Calculated properties

CoAl2 in Fm-3m, #225 / r2SCAN meta-GGA / volume per atom: 14.7 Å³ per atom
LaAgMo2O8 (silver lanthanum molybdate) in I-4, #82, ε_biax = -1.5% in the (001) plane / SevenNet-l3i5 (machine-learned potential) / volume per atom: 14.3 Å³ per atom
TiIrPtFe in Pmmm, #47 / PET-OMat-S (machine-learned potential) / volume per atom: 14.1 Å³ per atom
PtTe in R-3m, -1.6% biaxial strain in the (0001) plane / HSE06+D3(BJ) / volume per atom: 21.0 Å³ per atom; vs experimental value: unstrained PtTe (R-3m): volume = 22.65 Å³/atom (diffraction)
SnPb3STe3 in Pmm2 / PET-OMat-S (machine-learned potential) / volume per atom: 33.5 Å³ per atom
MgRh2NiC in P4/mmm / DFT-LDA / volume per atom: 12.0 Å³ per atom
rock-salt hafnium mononitride, -0.8% uniaxial strain parallel to [111] / DFT (PBEsol) / volume per atom: 11.4 Å³ per atom; vs experimental value: unstrained HfN (Fm-3m): volume = 11.53 Å³/atom (diffraction)
RuRhZnSn in F-43m, #216 / optB88-vdW / volume per atom: 15.3 Å³ per atom
Cs2SrCaH6 in Fm-3m, #225 / PET-MAD-S 1.6 (machine-learned potential) / volume per atom: 21.2 Å³ per atom
BaScAl in P4/nmm, #129 / HSE06 hybrid DFT / volume per atom: 33.3 Å³ per atom
BeZnSe2 in P-4m2, #115, -1% uniaxial strain parallel to [001] / r2SCAN meta-GGA / volume per atom: 19.8 Å³ per atom
Rh3Ga in Pm-3m / HSEsol+SOC / volume per atom: 13.3 Å³ per atom